{"compound": "TaSi3CGe3", "space_group": "Pmm2, no. 25", "method": "HSE06", "atomic volume [A^3/atom]": 18.9}
{"compound": "HfTiN2O", "space_group": "I4mm, no. 107", "system": "biaxial ε∥ = -1.6%, (110) plane", "method": "r2SCAN", "lattice constant a [Å]": 3.869, "unit cell dimension c [Å]": 10.23, "crystal density [g cm⁻³]": 5.863, "average nearest-neighbor distance [Å]": 1.909, "minimum distance from O to its nearest neighbors [Å]": 1.768, "longest O–X distance (X = first-shell neighbor) [Å]": 1.945}
{"compound": "TaVMoRu", "space_group": "P4mm, no. 99", "system": "biaxial ε∥ = +1.5%, (100) plane", "method": "HSE06", "atomic volume [A^3/atom]": 15.2}
{"compound": "WMnAl", "space_group": "I4mm, no. 107", "method": "WC", "density of electronic states g(E) within roughly 0.2 eV on either side of the Fermi level [states/eV per atom]": 0.428, "mean carrier speed at the Fermi energy [10⁵ m/s]": 3.377}
{"compound": "Nb2CuAl3", "space_group": "R-3m, no. 166", "method": "r2SCAN", "lattice constant a [Å]": 5.127, "unit cell dimension c [Å]": 11.92, "crystal density [g cm⁻³]": 6.064, "average nearest-neighbor distance [Å]": 2.618, "mean Nb–neighbor distance (16 nearest neighbors) [Å]": 2.989}
{"compound": "MnIn", "space_group": "P6/mmm, no. 191", "system": "uniaxial [11-20] strain of +2%", "method": "LDA", "net spin moment [μB per atom]": 1.46}
{"compound": "LiBaBi", "space_group": "P63/mmc, no. 194", "system": "with the lattice vectors of LiBaSb", "method": "GW (G0W0@HSE06)", "computed direct gap Eg,dir [eV]": 1.374}
{"compound": "B1 tantalum carbide", "system": "biaxial ε∥ = -1%, (110) plane", "method": "PBEsol", "remark": "without LO-TO splitting", "highest optical phonon frequency at Γ [cm⁻¹]": 596}
{"compound": "Ti3Mo2", "space_group": "R-3m", "system": "+2% biaxial strain in the (0001) plane", "method": "LDA (VWN)", "density of electronic states g(E) within roughly 0.2 eV on either side of the Fermi level [states/eV per atom]": 1.309}
{"compound": "TiAs2O6F2", "space_group": "P-3, no. 147", "method": "rVV10", "second-order elastic constant C33 [GPa]": 33.72, "second-order elastic constant C44 [GPa]": 15.14, "Hill-averaged Poisson ratio": 0.205}
{"compound": "LaCuO2", "space_group": "P63/mmc, no. 194", "method": "PBEsol", "remark": "doubtful: two programs disagree under PBEsol", "isotropic average of the lattice thermal conductivity tensor at room temperature [W/mK]": 11.34, "κph(300 K) perpendicular to the c axis [W/mK]": 11.24, "c-axis lattice thermal conductivity at room temperature [W/mK]": 11.54, "Tr(κL)/3 at room temperature with zero isotopic mass variance [W/mK]": 11.39}
{"compound": "B19 TiAu martensite", "system": "biaxial ε∥ = +1%, (001) plane", "method": "r2SCAN+SOC", "maximum site-projected spin moment [μ_B]": 0.897, "maximum absolute m_orb over all atomic sites [μ_B]": 0.004, "observed": "unstrained TiAu (orthorhombic Pmma): ordered moment 0.15 μB (for Ti, neutron diffraction)"}
{"compound": "Ti4Mg3", "space_group": "P6/mmm, no. 191", "method": "PET-MAD-S 1.6 (machine-learned potential)", "wavenumber of the lowest-lying optical phonon at the Brillouin zone centre (negative if imaginary) [cm⁻¹]": 66.78}
{"compound": "TiAg", "space_group": "P-6m2", "system": "3 + 3 superlattice", "method": "r2SCAN", "atomic volume [A^3/atom]": 17.3, "observed": "TiAg (P4/mmm): volume 17.17 Å³/atom (diffraction)"}
{"compound": "Sn2Ge2S3Se", "space_group": "Cm, no. 8", "method": "TASK", "computed direct gap Eg,dir [eV]": 0.308}
{"compound": "Ta6Te3S", "space_group": "Amm2", "system": "-2% uniaxial strain along [010]", "method": "optB86b-vdW", "density of electronic states g(E) within roughly 0.2 eV on either side of the Fermi level [states/eV per atom]": 0.604}
{"compound": "Al2BAs3", "space_group": "P3m1, no. 156", "system": "+1% axial strain along [0001] at fixed cross-section", "method": "LDA", "strain-induced change in total energy [meV/atom]": 1.115, "uniaxial stress (tension positive) [GPa]": 1.989}
{"compound": "ScZnAlO4", "space_group": "R3m, no. 160", "method": "PET-OMat-S (machine-learned potential)", "second-order elastic constant C44 [GPa]": 60.51, "Hill-averaged Poisson ratio": 0.323, "polycrystalline longitudinal elastic wave velocity vl [km/s]": 7.816, "S-wave velocity of the polycrystalline material [km/s]": 3.995, "elastic-constant Debye temperature TD [K]": 596.7}
{"compound": "Ba5Mg", "space_group": "P-62m, no. 189", "method": "PBEsol", "ΔEf [eV atom⁻¹]": 0.04}
{"compound": "PbCdSn2Se4", "space_group": "C2/m, no. 12", "system": "+3% (010) biaxial strain, out-of-plane dimension fixed", "method": "HSE06", "remark": "without LO-TO splitting", "highest optical phonon frequency at Γ [cm⁻¹]": 153}
{"compound": "ScRu2P2", "space_group": "I4/mmm, no. 139", "method": "rSCAN", "computed energy band gap [eV]": 0.00}
{"compound": "BeCd2Hg2Te5", "space_group": "P1, no. 1", "method": "HSE06", "harmonic mean of the directional hole effective masses [m₀]": 0.194, "formation energy referenced to the I-4 phases of BeCd4Te5 and BeHg4Te5 [meV/atom]": 1.573}
{"compound": "Pb2Sn2S3Te", "space_group": "Cm, no. 8", "method": "vdW-DF2", "me* [m₀]": 0.21}
{"compound": "Sr2Au", "space_group": "I4/mcm, no. 140", "method": "r2SCAN", "lattice constant a [Å]": 7.655, "unit cell dimension c [Å]": 7.356, "crystal density [g cm⁻³]": 5.734, "average nearest-neighbor distance [Å]": 3.339}